Calculated properties

* 36H-SiC, -0.75% biaxial strain in the (0001) plane: DD-PBE0 computed energy band gap 2.69 eV [observed: unstrained SiC (4H, P63mc): band gap 3.25 eV (298 K)]
* SiO2 (space group Cc): HSE lattice parameter a 5.100 angstrom, unit-cell parameter b 8.778 angstrom, length of lattice vector c 8.396 angstrom, crystallographic density Dx 2.124 g/cm3, mean nearest-neighbour (NN) spacing 1.605 angstrom, lattice parameter β (conventional cell) 91.18 deg [observed: a = 18.54, b = 4.99, c = 23.83 Å (X-ray diffraction, on the paper's own axes), density 2.3 g/cm³ (tridymite)]
* LiYbTe₂ (space group Imma): TASK me* 0.34 m0
* AuS₂Cl (space group C222₁): PET-OMat-S+D3(BJ) (machine-learned potential) mean atomic volume 24.4 A^3/atom
* FeCo₂Pt₅ (space group Cmmm): HISS density of states within about 0.2 eV of the Fermi energy 0.295 states/eV per atom, spin polarization near the Fermi level -15.88 %, highest spin magnetic moment among all atomic sites 3.697 μB
* Nb3Ru5Ni4 (space group Pmmm), -1% biaxial strain in the (100) plane: GGA-PBEsol density of states within about 0.4 eV of the Fermi energy 0.830 states/eV per atom, strain energy 3.312 meV atom⁻¹, mean in-plane stress σ∥ (positive = tensile) -4.077 GPa
* PtNiF₂ (space group R3̄m), +3.6% biaxial strain in the (0001) plane: mBEEF magnetic moment 0.50 μB/atom
* FePd₃Cu (space group Cmcm): MACE-MPA-0 (machine-learned potential) mean atomic volume 14.2 A^3/atom
* Fe2AgIn3 (space group P4/mmm): GGA-PBEsol bulk modulus B0 104 GPa
* ordered FeS₀.₂₅Te₀.₇₅ (space group P4mm), +1.5% biaxial strain in the (001) plane: r2SCAN+rVV10 (remark: doubtful) mean atomic volume 21.6 A^3/atom
* CuGeF₆ (space group P3̄): BEEF-vdW spin polarization near the Fermi level -21.85 %, highest spin magnetic moment among all atomic sites 0.968 μB
* Ne (space group Im-3m), at 1.5 GPa: PBEsol+D3(BJ) mean atomic volume 16.0 A^3/atom
* Ge₂Sn₃ZnO₆ (space group P4mm): HSE computed lowest direct band-gap energy E_dir 1.669 eV
* ordered MoSe₀.₇₅Te₁.₂₅ (space group Cm): optPBE-vdW (remark: doubtful: it includes the strain energy of another functional's geometry) ΔEf -0.37 eV/atom
* calcium ferrite-type CaAl₂O₄ (space group Pnma), +1.5% biaxial strain in the (001) plane: rigid-ion Morse (force field) strain energy 4.632 meV atom⁻¹, mean in-plane stress σ∥ (positive = tensile) 5.133 GPa
* MnFe₃Sn₄ (space group R3): GGA-PBEsol mean atomic volume 15.8 A^3/atom
* CSe2 (space group Pa-3): r2SCAN+rVV10 bulk modulus B0 8 GPa
* AuCuTe (space group Cmcm): LAK density of states within about 0.2 eV of the Fermi energy 0.080 states/eV per atom
* Y2SnTe4 (space group P1), P1 order: HSE computed energy band gap 1.05 eV
* NiWO4 (space group P2/c), +3% uniaxial strain along [010]: PET-OMat-S (machine-learned potential) strain energy 5.233 meV atom⁻¹, uniaxial stress (+ tensile, − compressive) 4.899 GPa
* K2TaCl6 (space group Fm-3m), +1% biaxial strain in the (110) plane: r²SCAN density of states within about 0.2 eV of the Fermi energy 1.012 states/eV per atom, strain energy 0.404 meV atom⁻¹, mean in-plane stress σ∥ (positive = tensile) 0.328 GPa
* AgCdSbS₄ (space group C2), C2 order: r2SCAN+D3(BJ) (remark: doubtful: it includes the strain energy of another functional's geometry) energy relative to the I4̄ ordering 155.1 meV atom⁻¹
* RuZrNbN₂ (space group R3m), -2% uniaxial strain along [0001]: AM05 density of states within about 0.2 eV of the Fermi energy 0.600 states/eV per atom
* Pt5Au (space group P4/mmm): r²SCAN density of states within about 0.2 eV of the Fermi energy 1.386 states/eV per atom, GH 48.86 GPa, isotropic Young's modulus in the Voigt–Reuss–Hill (VRH) scheme 137.4 GPa, second-order elastic constant C11 334.5 GPa, second-order elastic constant C12 194.9 GPa, second-order elastic constant C13 214.0 GPa
* ordered ZnSe₀.₁₂₅Te₀.₈₇₅ (space group Pmm2): LDA (remark: doubtful: it includes the strain energy of another functional's geometry) ΔEf -0.40 eV/atom
* SrCaY₄O₈ (space group F4̄3m), -2.4% biaxial strain in the (001) plane, other dimensions held: r²SCAN strain energy 16.44 meV atom⁻¹, mean in-plane stress σ∥ (positive = tensile) -6.708 GPa
* Na₂CaSiSe₄ (space group I4̄2m): PET-OMat-S (machine-learned potential) mean atomic volume 27.1 A^3/atom
* HfTiTl4Al6 (space group I-42m): HSE mean atomic volume 20.7 A^3/atom
* NbSnS₄ (space group P2/m): r2SCAN+D3(BJ) mean atomic volume 21.8 A^3/atom
* RbNa2Bi (space group Pmmn): r²SCAN GH 6.79 GPa, isotropic Young's modulus in the Voigt–Reuss–Hill (VRH) scheme 17.01 GPa, Poisson's ratio (Voigt–Reuss–Hill average) 0.252, vL (polycrystal) 2.365 km/s, vt (polycrystal) 1.362 km/s
* Nb₂TiTaC₄ (space group P3m1): HSE (remark: doubtful) density of states within about 0.2 eV of the Fermi energy 0.348 states/eV per atom
* Ti₂SnS₃Se₃ (space group P3m1): BEEF-vdW mean atomic volume 24.2 A^3/atom